Computed values

SevenNet-0 (machine-learned potential) gives Ce2CuS4 (I4/mmm) a V/N of 21.4 Å³ per atom.
GGA-PBEsol gives ordered Na$_{0.25}$Li$_{0.75}$H (Pmmm) a calculated band gap of 3.13 eV.
LDA predicts that Ga4Al2P3As3 (P3m1) has a conduction-band effective mass of 0.11 m0.
PBE+U gives Eu5ZrSn4O15 (R-3m) a largest local spin magnetic moment μ$_{spin}$ of 6.740 Bohr magnetons.
GGA-PBE gives a nanosheet of WS$_2$ (tungsten(IV) sulfide) (remark: doubtful) a work function Φ of 5.58 eV.
LDA predicts that MgAu$_3$ (Pm-3m) has a V/N of 16.6 Å³ per atom. Experimentally, MgAu3 (Cmcm) has a volume of 16.92 Å³/atom (diffraction).
GGA-PBE gives ordered TiTa$_{0.5}$Nb$_{0.5}$Ru$_2$ (P4/mmm) (+2% uniaxial strain along [110], other dimensions held) (remark: doubtful) a DOS near E$_F$ (about ±0.2 eV) of 0.901 states/eV per atom.
GGA-PBEsol predicts that In$_2$Ca$_3$As$_4$ (Pnnm) (-3% biaxial strain in the (010) plane) (remark: doubtful: the gap is so narrow that the bands may be inverted) has a hole effective mass (harmonic mean over directions) of 0.091 m0.
PBE+D3(BJ) gives 1T-hafnium(IV) sulfide (P-3m1) (+1.5% biaxial strain in the (0001) plane) a V/N of 22.1 Å³ per atom.
PET-OMat-S (machine-learned potential) predicts that In2GaN3 (Pm) (+2.4% uniaxial strain along [010], other dimensions held) has a strain-induced change in total energy of 5.990 meV atom⁻¹ and a uniaxial stress σ (positive in tension) of 5.356 GPa.
GGA-PBE gives CoAuSn8 (C222) (remark: without LO-TO splitting) an ω$_{max}$(Γ) of 177 cm⁻¹.
optB88-vdW predicts that WTa$_2$Si$_6$ (C222) has a DOS near E$_F$ (about ±0.2 eV) of 0.285 states/eV per atom.